Simulation summary

Q: What does HSE06@PBE give for a sheet of AlCl3 (+2% biaxial strain in its plane)?
A: The calculated smallest direct gap is 7.105 eV.

Task: estimate the TPSS result for Mg$_2$Sn$_2$SiO$_8$ [C2/m].
Answer: calculated smallest direct gap 2.587 eV

Q: What does SCAN give for the potassium scandium hafnium oxide KScHf$_2$O$_6$ [Amm2] (P = 15 GPa)?
A: The calculated smallest direct gap is 4.289 eV.

Q: What does DFT-HSE06 give for a two-dimensional structure of molybdenum selenide MoSe$_2$ (in-plane strain: +3%, biaxial)?
A: The calculated smallest direct gap is 1.564 eV.

Q: What does DFT-HSE06 give for a two-dimensional structure of GeSe?
A: The calculated smallest direct gap is 1.287 eV.

Task: estimate the DFT-PBE result for MgGeN2 [P21/c].
Answer: calculated smallest direct gap 2.293 eV
In experiments on MgGeN2 (Pna21), the band gap is 4.28 eV (film, optical transmittance).

Task: estimate the DFT-HSE06 result for the lutetium niobium oxide LuNbO$_4$ [I4$_1$/amd] (fixed DyNbO$_4$ cell).
Answer: calculated smallest direct gap 5.609 eV

Task: estimate the DFT-HSE06 result for ordered Sn$_{1.5}$Ge$_{1.5}$N$_4$ [R3].
Answer: calculated smallest direct gap 1.665 eV

Task: estimate the HSE06@PBE result for In$_4$Ga$_4$SSe$_7$ [P3m1] (+0.75% equibiaxial strain in (0001)).
Answer: calculated smallest direct gap 1.042 eV

Task: estimate the DFT-PBEsol result for NaLi3H4 [Pmmm] (+0.75% biaxial strain in the (100) plane).
Answer: calculated smallest direct gap 3.266 eV

Task: estimate the r²SCAN+D3(BJ)-ATM result for the yttrium gallium oxide YGa$_3$O$_6$ [R3] (-2% equibiaxial strain in (0001)).
Answer: calculated smallest direct gap 4.186 eV

Task: estimate the DFT-PBE result for ordered ZnS$_{0.5}$Se$_{0.5}$ [P3m1].
Answer: calculated smallest direct gap 1.385 eV

Task: estimate the DFT-PBEsol result for TiSi$_3$C$_4$ [P3m1].
Answer: calculated smallest direct gap 1.372 eV

Task: estimate the DFT-r2SCAN result for tetragonal perovskite SnTiO$_3$.
Answer: calculated smallest direct gap 2.371 eV

Task: estimate the DFT-PBEsol result for K$_4$Ag$_2$AsBi [Amm2] (+3% (001) biaxial strain, out-of-plane dimension fixed).
Answer: calculated smallest direct gap 0.983 eV

Q: What does DFT-r2SCAN give for Hf3GeO8 [Pmm2]?
A: The calculated smallest direct gap is 2.635 eV.

Task: estimate the PBE0 result for Sr2ZrSnO6 [Amm2].
Answer: calculated smallest direct gap 5.521 eV

Q: What does PBE0 give for H$_4$ScNF$_4$ [I4/mcm]?
A: The calculated smallest direct gap is 8.892 eV.

Task: estimate the HSE06@PBE result for wurtzite BP [P6$_3$mc].
Answer: calculated smallest direct gap 3.604 eV
Experiment gives BP (F-43m) a smallest direct gap of 4.25 eV (film, photo- and electroreflectance).

Task: estimate the DFT-r2SCAN result for rock salt CsCl (P = 3 GPa).
Answer: calculated smallest direct gap 5.598 eV
Experiment gives CsCl (Pm-3m) at ambient pressure a band gap of 8.3 eV.

Task: estimate the DFT-PBE result for the indium gallium oxide InGaO$_3$ [R32].
Answer: calculated smallest direct gap 1.574 eV
Measurements on InGaO3 (β-Ga2O3 type, C2/m) find a band gap of 3.3 eV (approximate).

Q: What does DFT-HSE06 give for MgCdCu$_4$Si$_2$Se$_8$ [Pm] (+2% equibiaxial strain in (001))?
A: The calculated smallest direct gap is 1.720 eV.

Q: What does HSE06@PBE give for wurtzite GaP [P63mc] (+3.6% shear strain between [11-20] and [0001])?
A: The calculated smallest direct gap is 1.976 eV.
Measurements on GaP (P63mc) find a band gap of 2.19 eV (nanostructure, film, 10 K, photoluminescence excitation).

Task: estimate the DFT-r2SCAN result for the tantalum niobium oxide TaNbO$_5$ [Pm].
Answer: calculated smallest direct gap 2.780 eV